- Ti3AlC2 (P63/mmc), +1.5% uniaxial strain along [0001]: PET-MAD-S 1.6 (machine-learned potential) atomic volume 13 Å^3/atom
- ClO₄Tl (F-43m, no. 216), +2.25% isotropic strain within the (110) plane: DFT-LDA calculated smallest valence-to-conduction band gap at the same k-point 4.514 eV
- ZnTe (F-43m), -1.5% uniaxial strain along [110]: bond-order (force field) atomic volume 27 Å^3/atom; vs lab value: unstrained ZnTe (F-43m): volume = 28.22 Å³/atom (diffraction)
- La2FeAlO6 (P4/mmm): DFT (PBE) density of electronic states g(E) within roughly 0.2 eV on either side of the Fermi level 0.258 states/eV per atom, spin polarization near the Fermi level -57.65 %
- α-Sn, uniaxial strain ε = +1.6% along [001]: DFT (PBE) calculated band gap Eg 0.0 eV; vs lab value: unstrained Sn (α, Fd-3m): band gap = 0.0 eV (0 K)
- wurtzite CdSe (P6₃mc, no. 186), uniaxial strain ε = +1% along [0001]: PBEsol+D3(BJ) atomic volume 27 Å^3/atom; vs lab value: unstrained CdSe (P63mc): volume = 28.05 Å³/atom (diffraction)
- Cd₃MgO₆Zn₂ (P31m, no. 157), under uniaxial strain of +1% in the [11-20] direction, other dimensions fixed: DFT (PBEsol) lowest optical-branch frequency at the BZ center (negative for an imaginary mode) 70.52 cm⁻¹
- BaPbSn2O6 (Amm2): MACE-MPA-0 (machine-learned potential) atomic volume 14 Å^3/atom